Computed values

r2SCAN gives TiSnS2Se2 (space group Cm) a computed band gap of 0.00 eV.
HSE06 predicts that Pb₃Hg₂S₄Te (space group No. 44) (cell parameters taken from Cd₃Hg₂S₄Te) has a computed band gap of 1.05 eV.
HSE06 predicts that Fe₄O₅ (space group No. 87) has a magnetic moment of 2.00 μB/atom.
PET-OMat-S (machine-learned potential) predicts that PuPt₂Si₂ (space group No. 129) (biaxially strained by +1.5% in the (001) plane) (remark: not the ground state) has a volume of 17.8 Å³/atom.
r2SCAN+rVV10 gives C6H14N8NiO2 (space group P21/c) (at 4 GPa) a longest distance from H to its first shell of neighbours of 1.091 Å and a change in volume of -13.32 %.
LDA predicts that InSn₂ (space group No. 139) has a formation energy of 0.02 eV/atom.
PBEsol+D3 gives C18H16S2 (space group P21/c) (at 1.5 GPa) an electron effective mass of 2.52 m_e.
MACE-MPA-0 (machine-learned potential) predicts that In₃NiAl₃Ge₂ (space group No. 189) has a bulk modulus of 61 GPa.
TASK predicts that WHfS₄ (space group No. 187) (cell parameters taken from WMoS₄) has a density of states within about 0.2 eV of the Fermi level of 0.115 states/eV per atom.
PBEsol gives CaIrIn (space group Pnma) (remark: without LO-TO splitting) a highest zone-center phonon of 207 cm-1.
MACE-MPA-0 (machine-learned potential) predicts that CdScSbS (space group No. 160) has a formation energy of -0.58 eV/atom.
r2SCAN predicts that antiperovskite Sc3InN (space group Pm-3m) (at 6 GPa) has a lattice constant a of 4.392 Å, a density of 5.168 g/cm³, a mean distance to the nearest neighbour of 2.378 Å, a shortest distance from Sc to its first shell of neighbours of 2.196 Å, a longest distance from Sc to its first shell of neighbours of 2.196 Å and a change in volume of -4.704 %. In experiments on Sc3InN (Pm-3m) at ambient pressure, a = 4.45 Å (powder).
WC gives uranic oxide (space group No. 191) a hole mass (harmonic mean over directions) of 0.815 m_e.
HSE06 predicts that Sr₂Te₃ (space group No. 2) (cell parameters taken from Sr₂Se₃) has a computed band gap of 0.82 eV.
PET-OMAD-S (machine-learned potential) predicts that Sc₂Au₂Zn₃ (space group No. 12) has a shear modulus (Hill average) of 39.91 GPa, a Young's modulus (Hill average) of 106.2 GPa, a Poisson's ratio (Hill average) of 0.330, a longitudinal speed of sound in a polycrystal of 4.095 km/s, a transverse speed of sound in a polycrystal of 2.061 km/s and an elastic Debye temperature of 266.7 K.
HSE06 gives Li₂MgI₄ (space group No. 10) an energy relative to the Cmmm order of 56.13 meV/atom.